DFT results

- NaMn2F7 (space group C2/c): r2SCAN+U net spin moment 0.80 μ_B/atom
- BaLaTiMoO6 (space group Pc): r2SCAN meta-GGA ρ_calc 6.63 g/cm3, E_compound − E_competing phases 52 meV atom⁻¹, cohesive energy Ec 6.44 eV atom⁻¹
- lanthanum copper oxyselenide (space group P4/nmm): r2SCANh calculated band gap 2.60 eV; vs observed: band gap = 2.8 eV (direct)
- Eu2AsBr (space group R-3m): DFT (PBE) largest site-resolved magnetic moment 6.79 μB, magnetic polarization J 1.33 T, magnitude of the spin polarisation P at the Fermi energy 96 %, magnetic energy difference ΔE = E_other − EFM (lowest-energy other order) 6 meV per magnetic atom
- magnesium thiogallate (space group I-4): HSE06 hybrid DFT calculated smallest direct gap 3.97 eV
- CrRu2Os2 (space group P63/mmc): r2SCAN meta-GGA largest site-resolved magnetic moment 2.57 μB, magnetic polarization J 0.00 T, magnitude of the spin polarisation P at the Fermi energy 0.0 %, magnetic energy difference ΔE = E_other − EFM (lowest-energy other order) -155.1 meV per magnetic atom
- Re2Os4Ir3Be6 (space group I4/mmm): r2SCAN meta-GGA formation energy per atom -0.33 eV atom⁻¹
- Heusler Co2ZrSn (space group Fm-3m): r2SCAN meta-GGA mean atomic volume 15.3 Å³/atom; vs observed: volume = 15.13 Å³/atom (diffraction)
- KTl2PdBr5 (space group P4/mmm): r2SCAN+rVV10 largest site-resolved magnetic moment 0.58 μB, magnetic polarization J 0.00 T
- CuVS3 (space group Pnma): HSE06 hybrid DFT calculated smallest direct gap 0.83 eV
- RaV2H6 (space group Fd-3m): r2SCAN meta-GGA net spin moment 0.00 μ_B/atom
- MnCrTe2 (space group P-3m1): r2SCAN meta-GGA (remark: the magnetic order is undecided) largest site-resolved magnetic moment 4.42 μB, magnetic polarization J 0.48 T, magnitude of the spin polarisation P at the Fermi energy 100 %, magnetic energy difference ΔE = E_other − EFM (lowest-energy other order) -26 meV per magnetic atom
- Pt5InSi (space group P4/mmm): r2SCAN meta-GGA net spin moment 0.00 μ_B/atom
- Be2BO2N (space group P3m1): DFT (PBE) modulus of elasticity in shear 204 GPa, Young's modulus E 483 GPa
- GdMgTl (space group P63/mmc): DFT (PBE) ρ_calc 8.17 g/cm3, E_compound − E_competing phases 38 meV atom⁻¹, cohesive energy Ec 2.70 eV atom⁻¹, DOS(EF) 0.67 per eV per atom
- Mn3HF5 (space group Pmn21): r2SCAN+U compression modulus 82 GPa
- C15b ZrCu5: r2SCAN meta-GGA net spin moment 0.00 μ_B/atom
- SrAuBi (space group F-43m): r2SCAN meta-GGA ρ_calc 9.02 g/cm3, E_compound − E_competing phases 44 meV atom⁻¹, cohesive energy Ec 3.30 eV atom⁻¹, DOS(EF) 0.072 per eV per atom
- RbAgBr2 (space group Cmcm): r2SCAN+rVV10 formation energy per atom -1.21 eV atom⁻¹
- Li2SrRu2O7 (space group I4/mmm): r2SCAN meta-GGA mean atomic volume 10.9 Å³/atom
- K2FeH5 (space group Cm): r2SCAN meta-GGA formation energy per atom -0.14 eV atom⁻¹
- MgTiCu2 (space group I4/mmm): r2SCAN meta-GGA largest site-resolved magnetic moment 0.06 μB, magnetic polarization J 0.02 T, magnitude of the spin polarisation P at the Fermi energy 13 %, magnetic energy difference ΔE = E_other − EFM (lowest-energy other order) 0.0 meV per magnetic atom
- Si2CNF (space group Pca21): HSE06 hybrid DFT calculated smallest direct gap 5.17 eV
- Rb4CO2(C2O4)2 (space group P2/m), gap: HSE06, wavelength: 589, thickness: 500: an independent-particle absorption spectrum (r2SCAN, shifted to HSE06's gap) Abbe number 56.0
- ErRu2In (space group Fm-3m): r2SCAN meta-GGA formation energy per atom -0.23 eV atom⁻¹
- Li3InCl6 (space group C2/m): r2SCAN+rVV10 formation energy per atom -1.84 eV atom⁻¹
- KFe2OF5 (space group P4/mmm): r2SCAN+U fit to orders, Monte Carlo Néel point from a spin-model fit to magnetic orders 461 K
- BaSr2Ti2N5 (space group I4/mmm): r2SCAN meta-GGA ρ_calc 4.91 g/cm3, E_compound − E_competing phases 112 meV atom⁻¹, cohesive energy Ec 5.21 eV atom⁻¹, DOS(EF) 0.18 per eV per atom
- Rb2CoPdF6 (space group Fm-3m), element: Pd: r2SCAN+U+V average linear-response Hubbard U (r2SCAN) 4.63 eV, mean extended Hubbard parameter V for metal–ligand pairs (r2SCAN, linear response) 1.50 eV
- InReO4 (space group I41/a): HSE06 hybrid DFT calculated smallest direct gap 2.67 eV
- Sc3CNF2 (space group P21/m): r2SCAN+rVV10 net spin moment 0.00 μ_B/atom
- scandium zirconate (space group R3): DFT (PBE) modulus of elasticity in shear 73 GPa, Young's modulus E 193 GPa